Ti2Fe2Co2InSn (space group R-3m); r2SCAN; max. atomic moment 2.02 μ_B; magnetisation μ<sub>0M</sub> 0.00 T; unsigned degree of spin polarisation at E<sub>F</sub> 0.0 %; ferromagnetic stabilization energy relative to the lowest competing magnetic order -83 meV per magnetic atom
orthorhombic CsAgNpS<sub>3</sub> (space group #63); r2SCAN; max. atomic moment 3.00 μ_B; magnetisation μ<sub>0M</sub> 0.21 T
monoclinic NaUOsO<sub>6</sub> (space group #4); r2SCAN+U; max. atomic moment 1.16 μ_B; magnetisation μ<sub>0M</sub> 0.00 T; ferromagnetic stabilization energy relative to the lowest competing magnetic order -85.4 meV per magnetic atom
monoclinic Sc<sub>2</sub>NiSi<sub>2</sub> (space group #12); r2SCAN; max. atomic moment 0.22 μ_B; magnetisation μ<sub>0M</sub> 0.09 T; unsigned degree of spin polarisation at E<sub>F</sub> 28 %; ferromagnetic stabilization energy relative to the lowest competing magnetic order 7 meV per magnetic atom
Fe3RhPd2 (space group Pmm2); r2SCAN; max. atomic moment 3.56 μ_B; magnetisation μ<sub>0M</sub> 1.57 T; unsigned degree of spin polarisation at E<sub>F</sub> 57 %; ferromagnetic stabilization energy relative to the lowest competing magnetic order 15 meV per magnetic atom
cubic LuCo<sub>4</sub>In (space group #216); r2SCAN; max. atomic moment 1.83 μ_B; magnetisation μ<sub>0M</sub> 0.87 T; unsigned degree of spin polarisation at E<sub>F</sub> 57 %; ferromagnetic stabilization energy relative to the lowest competing magnetic order 43 meV per magnetic atom [measured: saturation moment per atom 0.5717 μB (single crystal, 5 K, SQUID magnetometry)]
tetragonal U<sub>2</sub>Pd<sub>2</sub>Sn (space group #127); r2SCAN; max. atomic moment 2.35 μ_B; magnetisation μ<sub>0M</sub> 0.00 T; unsigned degree of spin polarisation at E<sub>F</sub> 0.0 %; ferromagnetic stabilization energy relative to the lowest competing magnetic order -25 meV per magnetic atom [measured: ordered moment 1.89 μB (for U)]
NaTi2VO6 (space group C2/m); r2SCAN+U; max. atomic moment 1.49 μ_B; magnetisation μ<sub>0M</sub> 0.00 T; ferromagnetic stabilization energy relative to the lowest competing magnetic order -2 meV per magnetic atom
monoclinic LiMn<sub>2</sub>TeO<sub>6</sub> (space group #7); r2SCAN; max. atomic moment 4.03 μ_B; magnetisation μ<sub>0M</sub> 0.00 T; ferromagnetic stabilization energy relative to the lowest competing magnetic order -25 meV per magnetic atom
rhombohedral LiMgTiOsO<sub>6</sub> (space group #146); r2SCAN+U; max. atomic moment 1.27 μ_B; magnetisation μ<sub>0M</sub> 0.00 T; ferromagnetic stabilization energy relative to the lowest competing magnetic order -63 meV per magnetic atom
LaCrOSe2 (space group C2/m); r2SCAN (remark: the magnetic order is undecided); max. atomic moment 2.95 μ_B; magnetisation μ<sub>0M</sub> 0.00 T; unsigned degree of spin polarisation at E<sub>F</sub> 0.0 %; ferromagnetic stabilization energy relative to the lowest competing magnetic order -4 meV per magnetic atom
monoclinic MnCO3·2H2O (space group C2/c); r2SCAN+U+rVV10; max. atomic moment 4.27 μ_B; magnetisation μ<sub>0M</sub> 0.00 T; ferromagnetic stabilization energy relative to the lowest competing magnetic order -5 meV per magnetic atom
cubic Fe<sub>9</sub>Co<sub>16</sub>Al<sub>7</sub> (space group #225); r2SCAN; max. atomic moment 3.01 μ_B; magnetisation μ<sub>0M</sub> 1.44 T; unsigned degree of spin polarisation at E<sub>F</sub> 98 %; ferromagnetic stabilization energy relative to the lowest competing magnetic order 71 meV per magnetic atom
triclinic FePtF<sub>5</sub> (space group #2); r2SCAN+U; max. atomic moment 4.05 μ_B; magnetisation μ<sub>0M</sub> 0.00 T; ferromagnetic stabilization energy relative to the lowest competing magnetic order -53 meV per magnetic atom
VFe3GeTe2 (space group P63/mmc); r2SCAN+rVV10; max. atomic moment 2.80 μ_B; magnetisation μ<sub>0M</sub> 0.50 T; unsigned degree of spin polarisation at E<sub>F</sub> 11 %; ferromagnetic stabilization energy relative to the lowest competing magnetic order -43 meV per magnetic atom
hexagonal Re<sub>2</sub>Fe<sub>3</sub>Si (space group #194); r2SCAN; max. atomic moment 2.45 μ_B; magnetisation μ<sub>0M</sub> 0.00 T; unsigned degree of spin polarisation at E<sub>F</sub> 0.0 %; ferromagnetic stabilization energy relative to the lowest competing magnetic order -9 meV per magnetic atom